Simulation summary

NbW₃ (Immm, orthorhombic)
functional: AM05+SOC
density of electronic states g(E) within roughly 0.2 eV on either side of the Fermi level: 0.373 states/eV per atom
average Fermi velocity: 7.570 10⁵ m/s

ordered Ba₀.₅Sr₀.₅CO₃ (Pm, monoclinic)
functional: vdW-DF3-opt2
V/N: 14 Å³ per atom

ScAuO₂ (P6₃/mmc, hexagonal)
functional: r2SCAN meta-GGA
crystal density: 8.241 g/cm^3
average nearest-neighbor distance: 2.063 angstrom
unit-cell edge length a: 3.237 angstrom
cell parameter along the c axis: 12.17 angstrom
Au-site bond length averaged over the 2 nearest neighbours: 2.044 angstrom

V₂MoCr (Fm-3m, cubic), -0.75% axial strain in the [110] direction
functional: DFT (PBEsol)
density of electronic states g(E) within roughly 0.2 eV on either side of the Fermi level: 0.797 states/eV per atom
average Fermi velocity: 5.347 10⁵ m/s

Ti4Mo3Ir (Pmmm)
functional: DFT (PBEsol)
ρ(300 K): 22 μΩ-cm

Tl2PtBr4Cl2 (I4/mmm)
functional: DFT-LDA
calculated band gap: 1.0 eV

B2 RhAl (Pm-3m), +2% biaxial strain in the (111) plane
functional: PET-OMat-S (machine-learned potential)
minimum optical phonon frequency ω_min at the Γ point (imaginary modes negative): 239.1 cm-1

Y₂ScAu₃O₆ (C2/m, monoclinic)
functional: r2SCAN meta-GGA
static dielectric constant ε0: 12

ordered Mg₀.₅Cd₀.₂₅Zn₀.₂₅O (R3m, rhombohedral)
functional: HSE06 hybrid DFT
calculated lowest direct bandgap: 3.120 eV

ordered In₀.₇₅Ga₀.₂₅Se (R3m, rhombohedral), (0001) biaxial strain, ε = +3%
functional: PET-OMAD-S+D3(BJ) (machine-learned potential)
remark: without LO-TO splitting
ω_max(Γ): 248 cm-1

WMnNiAl (F-43m, cubic), [001], [110] shear strain component = +1.5%
functional: r2SCAN meta-GGA
density of electronic states g(E) within roughly 0.2 eV on either side of the Fermi level: 1.062 states/eV per atom
average Fermi velocity: 2.665 10⁵ m/s
energy relative to the unstrained structure: 1.157 meV per atom
shear stress component: 1.961 GPa

CuIrSiS₄ (Imma, orthorhombic), same cell size and shape as CuIrGeS₄
functional: r2SCAN meta-GGA
average nearest-neighbor distance: 2.336 angstrom
Si-site bond length averaged over the 6 nearest neighbours: 2.365 angstrom

rhombohedral sulphur, pressure: 1 GPa
functional: DFT-LDA
calculated band gap: 1.6 eV
experiment: S (native sulfur, Fddd) at ambient pressure: band gap = 2.6 eV (approximate)

CaPdSb₂O₆ (R3, rhombohedral)
functional: MACE-MPA-0 (machine-learned potential)
compression modulus: 47 GPa

GeSe (P3m1)
functional: r²SCAN+rVV10
V/N: 26 Å³ per atom
experiment: GeSe (Pnma): volume = 22.91 Å³/atom (diffraction)

AgCuSc₂Se₄ (I-42m, tetragonal)
functional: HSE06 hybrid DFT
calculated band gap: 2.3 eV

Ca6AgAuIn4 (I4/mmm)
functional: HSE06 hybrid DFT
V/N: 28 Å³ per atom

Cd₃SnS₂Te₂ (P3m1, trigonal), pressure: 6 GPa
functional: GW (G0W0@HSE06)
calculated band gap: 1.0 eV

MgYAuGa (F-43m, cubic), +1% axial strain in the [110] direction
functional: HSE06 hybrid DFT
remark: without LO-TO splitting
ω_max(Γ): 212 cm-1

chromium silicon telluride (CrSiTe₃) (R-3, rhombohedral), +1.6% axial strain in the [1-100] direction
functional: r²SCAN+D3(BJ)
unit-cell edge length a: 6.873 angstrom
cell parameter along the c axis: 20.68 angstrom
crystal density: 5.504 g/cm^3
average nearest-neighbor distance: 2.523 angstrom
d_min(Si–first shell): 2.269 angstrom
longest Si bond length in the first coordination shell: 2.526 angstrom
experiment: unstrained CrSiTe3 (hexagonal, R-3): a = 6.758 Å, density = 5.621 g/cm³ (calculated from X-ray cell)

Cu₆SnWSe₄S₄ (Imm2, orthorhombic), (010) biaxial strain, ε = +0.8%
functional: r²SCAN+SOC
V/N: 21 Å³ per atom

Ga₂NAs (P3m1, trigonal), (0001) biaxial strain, ε = +0.5%
functional: r2SCAN meta-GGA
ρ(300 K): 48 μΩ-cm

NbInPb (Cmcm, orthorhombic), same cell size and shape as NbInSn
functional: DFT (PBEsol)
minimum optical phonon frequency ω_min at the Γ point (imaginary modes negative): 56.32 cm-1

Ta₂W₃C₅ (Amm2, orthorhombic)
functional: DFT (PBEsol)
density of electronic states g(E) within roughly 0.2 eV on either side of the Fermi level: 0.517 states/eV per atom
VRH shear modulus G: 224.9 GPa
E_VRH: 559.9 GPa
νH: 0.244
longitudinal wave velocity of the polycrystalline aggregate: 6.626 km/s
transverse elastic wave velocity in the polycrystal: 3.853 km/s